Simulation summary

Q: What does SevenNet-0 (machine-learned potential) give for AuAg7InSn (Pm)?
A: The cell volume per atom is 19 Å3/atom.

Q: What does GGA-PBEsol give for Ge1 O8 Si1 Zn4 (I4̄) (strained +3.6% in shear between [001] and [100])?
A: The computed band gap is 2.2 eV.

Task: estimate the vdW-DF result for Ag1 I1 O4 (I4̄2m) (+2% isotropic strain within the (001) plane).
Answer: cell volume per atom 18 Å3/atom
As measured, unstrained Ag1 I1 O4 (I41/a) has a volume of 14.51 Å³/atom (diffraction).

Q: What does GGA-PBE give for Cr1 O9 W2 (Cmmm)?
A: The average DOS within approximately ±0.4 eV of the Fermi level is 0.406 states/eV per atom.

Task: estimate the SevenNet-0 (machine-learned potential) result for As2 Mn1 Y1 (P4/nmm).
Answer: single-crystal elastic constant C11 131.1 GPa, single-crystal elastic constant C12 73.17 GPa, single-crystal elastic constant C13 55.17 GPa, single-crystal elastic constant C33 141.7 GPa and single-crystal elastic constant C44 -7.26 GPa

Q: What does r²SCAN give for Heusler Ni2MnGe (Fm-3m)?
A: The average DOS within approximately ±0.2 eV of the Fermi level is 0.539 states/eV per atom, the average band velocity magnitude at EF is 5.018 10⁵ m/s, the degree of spin polarisation around EF is -22.94 % and the highest spin moment of any atom is 3.672 μ_B.

Q: What does rev-vdW-DF2 give for As1 Cd1 Cl1 Si1 (P3m1) (at a pressure of 4 GPa)?
A: The unit-cell parameter a is 4.026 Å, the unit-cell edge length c is 13.35 Å, the crystal density is 4.446 g/cm^3, the average nearest-neighbor distance ⟨dNN⟩ is 2.478 Å, the minimum first-shell coordination distance d_min of Cl is 2.329 Å and the distance from chlorine to the furthest atom in its first coordination sphere is 2.711 Å.

Task: estimate the DFT-LDA result for C2 Nb1 Si1 (P3m1) (P3m1 ordering, 25% unlike pairs) (remark: doubtful: it includes the strain energy of another functional's geometry).
Answer: energy relative to the P63mc ordering -106.1 meV atom⁻¹

Q: What does GGA-PBE give for As2 W1 (C2/m) (ε_[100] = -1.5%, uniaxial)?
A: The distance from arsenic to the furthest atom in its first coordination sphere is 2.971 Å and the average transverse strain is 0.349 %.

Task: estimate the GGA-PBEsol result for CdZn3SeTe3 (Pmm2).
Answer: unit-cell parameter a 4.300 Å, b 8.560 Å, unit-cell edge length c 6.079 Å, crystal density 5.717 g/cm^3 and average nearest-neighbor distance ⟨dNN⟩ 2.562 Å

Q: What does r²SCAN give for Ba1 O1 S1 Zn1 (Cmcm)?
A: The ΔHf is -2.1 eV per atom.

Task: estimate the Stillinger-Weber (force field) result for ordered Zn₀.₇₅Cd₀.₂₅Te (P4̄3m).
Answer: cell volume per atom 30 Å3/atom

Task: estimate the r²SCAN result for Cu1 Ti1 (P6₃/mmc).
Answer: average DOS within approximately ±0.2 eV of the Fermi level 1.056 states/eV per atom and average band velocity magnitude at EF 3.067 10⁵ m/s

Q: What does GGA-PBEsol give for NiAs-type MoN (P6₃/mmc) (remark: doubtful)?
A: The average band velocity magnitude at EF is 3.680 10⁵ m/s.

Task: estimate the GGA-PBEsol result for CoAg2Cu (Ama2) (+2% uniaxial strain along [010], other dimensions held).
Answer: net magnetic moment μ 0.4 μB per atom

Q: What does GGA-PBEsol give for Co1 F3 (R3̄c)?
A: The net magnetic moment μ is 0.5 μB per atom.